Computed values

## LaNiSi (I41md), (110) surface, 5.9 Å film
GGA-PBE results
work function: 3.30 eV

## WMoGe2Si2 (P4mm), (110) surface plane, thickness t = 4.6 Å
GGA-PBE results
work function: 4.53 eV

## Fe2Co3Ga (P4/mmm), (110) surface, 6.0 Å film
GGA-PBEsol results
work function: 4.93 eV

## rock-salt SnSe, (110) surface plane, thickness t = 10.5 Å
HSE03 results
work function: 4.21 eV
expt.: SnSe (Pnma): work function = 3.9 eV

## NiAg3, (111) film, ~9 Å thick, outermost Ag replaced by Cd
GGA-PBEsol results
work function: 4.47 eV

## Au, (311) film, about 9 Å thick, with Pt for the outermost Au
r²SCAN results
work function: 5.40 eV

## alpha-Bi2Pd, (001) surface plane, thickness t = 22.4 Å
GGA-PBE results
work function: 4.11 eV

## γ-MoC (P-6m2), (11-20) surface, 4.3 Å film
GGA-PBE results
work function: 4.21 eV
expt.: MoC (phase not stated): work function = 3.8 eV

## Au2SnTe3 (Imm2), (100) surface, 4.6 Å film
GGA-PBE results
work function: 4.54 eV

## Mg5Au (R32), (10-10) surface plane, thickness t = 4.6 Å
GGA-PBE results
work function: 3.53 eV

## NiAl2 (Immm), (001) surface plane, thickness t = 12.0 Å
r²SCAN results
work function: 4.14 eV

## CdPb (P-6m2), (11-20) surface plane, thickness t = 6.8 Å
GGA-PBEsol results
work function: 3.78 eV

## PtPdSi2 (Pmn21), (100) surface plane, thickness t = 3.5 Å
GGA-PBEsol results
work function: 4.92 eV

## ThCd2 (P6/mmm), (11-20) surface plane, thickness t = 7.5 Å
r²SCAN results
work function: 4.00 eV

## TaNbAsP (Imm2), (010) surface plane, thickness t = 6.8 Å
GGA-PBEsol results
work function: 4.74 eV

## Mo, (110) surface plane, thickness t = 13.2 Å
revPBE results
work function: 4.41 eV
expt.: work function = 4.95 eV ((110) face)

## CoNiGeSi3 (R3m), (11-20) surface plane, thickness t = 7.7 Å
LDA results
work function: 4.99 eV

## LiBi (P4/mmm), (110) surface, 11.8 Å film
optB86b-vdW results
work function: 4.13 eV

## Zr2AlN (P63/mmc), (10-10) surface plane, thickness t = 5.6 Å
GGA-PBEsol results
work function: 4.10 eV

## TiNbSi4 (F222), (110) surface, 6.2 Å film
GGA-PBE results
work function: 3.97 eV

## PtPI (P3m1), sheet, 2-layer slab
PW91 results
remark: doubtful
work function: 4.13 eV

## WC-type WN, (11-20) surface plane, thickness t = 10.0 Å
LDA results
work function: 4.79 eV
expt.: WN (phase not stated): work function = 5 eV

## NbW2Mo2 (Cm), (010) surface, 6.8 Å film
GGA-PBE results
work function: 4.68 eV

## HfZrTiN3 (Imm2), (010) surface plane, thickness t = 6.7 Å
GGA-PBEsol results
work function: 2.47 eV

## FePCl (Pmn21), (100) surface, 8.3 Å film
LDA results
remark: doubtful
work function: 5.44 eV

## BiSb3Se6, Cd substituting for Sb (site 1 of 3) in a sheet, 1 in 6
r²SCAN results
remark: doubtful
work function: 5.73 eV

## Co2Ag2Al3 (Cm), (010) surface plane, thickness t = 4.3 Å
SCAN results
work function: 4.23 eV

## CdNiTiTe4, neutral Cd vacancy in a sheet, cell size N_atoms = 28
LDA results
remark: doubtful
work function: 4.82 eV

## HfZrSe2Te2 (Cm), sheet, 2 layers
LDA results
remark: doubtful
work function: 5.19 eV

## YInN2 (I41/amd), (001) surface, 4.6 Å film
WC results
remark: doubtful: the k-mesh, or the interpolation on it, may be too coarse
work function: 3.58 eV

## TaNbTe8 (P422), (100) surface, 6.5 Å film
RPBE results
work function: 4.57 eV

## Mo2CoNi (Pmmm), (110) surface plane, thickness t = 8.6 Å
GGA-PBEsol results
work function: 5.02 eV